| Compound | Symmetry | Functional | V/N [Å³/atom] | experimental value |
|---|---|---|---|---|
| TaNi2Te2 | Pnma | r2SCAN+rVV10 | 19.8 | volume = 19.68 Å³/atom (diffraction) |